Computed values

1. CaRuO$_4$ (I4$_1$/a): HSE computed electronic band gap 2.04 eV
2. W4Nb3Mo (Cm), +1.5% biaxial strain in the (001) plane: HSE computed electronic band gap 0.00 eV
3. Sc$_2$InAlN$_4$ (P4mm): GW (G0W0 from r²SCAN) computed electronic band gap 1.51 eV
4. AlInNb$_2$O$_8$ (P2): HSE computed electronic band gap 4.86 eV
5. ZrSnS$_4$ (P2/m): r²SCAN+D3(BJ) computed electronic band gap 0.27 eV
6. MgCd$_3$S$_2$Se$_2$ (R3m), (0001) plane strained biaxially by -1%: HSE computed electronic band gap 0.88 eV
7. B$_3$N$_2$As (I-4m2), ε = -3.6% along [001], all other strain components zero: LDA computed electronic band gap 0.87 eV
8. LaAg$_4$In (F-43m): HSE computed electronic band gap 0.26 eV
9. SrLa$_2$S$_2$F$_4$ (I4/mmm): GW (G0W0 from HSE06) computed electronic band gap 3.72 eV
10. ZrNbP2 (R3m): optPBE-vdW computed electronic band gap 0.00 eV
11. AuNTi3 (Pm-3m), +2% (001) biaxial strain: MS1 computed electronic band gap 0.00 eV
12. Ag$_2$S (C2/m): HSEsol computed electronic band gap 0.00 eV; vs measured: Ag2S (P21/c): band gap 1.0 eV (diffuse reflectance spectroscopy)
13. BeAg2TiS4 (I-42m), -3% uniaxial strain along [100]: TPSSh computed electronic band gap 1.66 eV
14. Ni$_4$GaAl$_3$ (P4/mmm): LDA computed electronic band gap 0.00 eV
15. Ni$_3$Ga (I4/mmm): HISS computed electronic band gap 0.00 eV; vs measured: Ni3Ga (Cu3Au type, Pm-3m): band gap 0 eV (a metal, no gap)
16. Ba2TlTaO6 (Fm-3m): r²SCANh computed electronic band gap 3.82 eV